DFT results

When Ca2OsH6 [Fm-3m] is calculated with HSE, the calculated smallest direct gap is 4.00 eV.

We ran HSE on NaTlO [R-3m] and found that its calculated smallest direct gap is 2.35 eV, its ρ is 6.97 g/cm^3 and its energy above the convex hull of competing phases is 56 meV atom⁻¹.

We ran HSE on MgGeI4 [P2/m] and found that its calculated smallest direct gap is 3.21 eV.

When Cs3Pb2I2Br5 [I4/mmm] is calculated with HSE, the calculated smallest direct gap is 2.52 eV.

We ran HSE on cubic Cs2AgSbCl6 and found that its calculated smallest direct gap is 3.29 eV, its bandgap calculated with spin–orbit coupling (SOC) is 2.24 eV, its ρ is 3.74 g/cm^3 and its energy above the convex hull of competing phases is 4 meV atom⁻¹.

We ran HSE on Ag2Cd5In4Se12 [I222] and found that its calculated smallest direct gap is 1.38 eV.

We ran HSE on tetragonal Ho2Ge2O7 (remark: 4f levels left out) and found that its calculated smallest direct gap is 5.78 eV.

We ran r²SCAN on Si4O5(PO4)2 [P-1] and found that its calculated smallest direct gap is 6.26 eV.

We ran HSE on SrGa2N2 [R-3m] and found that its calculated smallest direct gap is 1.79 eV, its ρ is 5.91 g/cm^3 and its energy above the convex hull of competing phases is 136 meV atom⁻¹.

We ran HSE on Sc2TeS2 [Immm] and found that its calculated smallest direct gap is 2.13 eV.

Experimentally, MnPS3 (C2/m) has a band gap of 3.0 eV (monoclinic). We ran HSE on MnPS3 [C2/m] and found that its calculated smallest direct gap is 3.00 eV.

As measured, PbO (P4/nmm) has a smallest direct gap of 2.84 eV (300 K, optical absorption). When massicot (PbO) is calculated with HSE, the calculated smallest direct gap is 3.26 eV.

When Ca2ScSbO6 [P21/c] is calculated with HSE, the calculated smallest direct gap is 5.98 eV.

We ran PBE0 on RbTaO2(OH)2 [P31m] and found that its calculated smallest direct gap is 6.21 eV and its ρ is 5.60 g/cm^3.

When RbNaSe2 [P63/mmc] is calculated with HSE, the calculated smallest direct gap is 1.50 eV.

We ran HSE on SrSnN2 [P63/mmc] and found that its calculated smallest direct gap is 2.07 eV.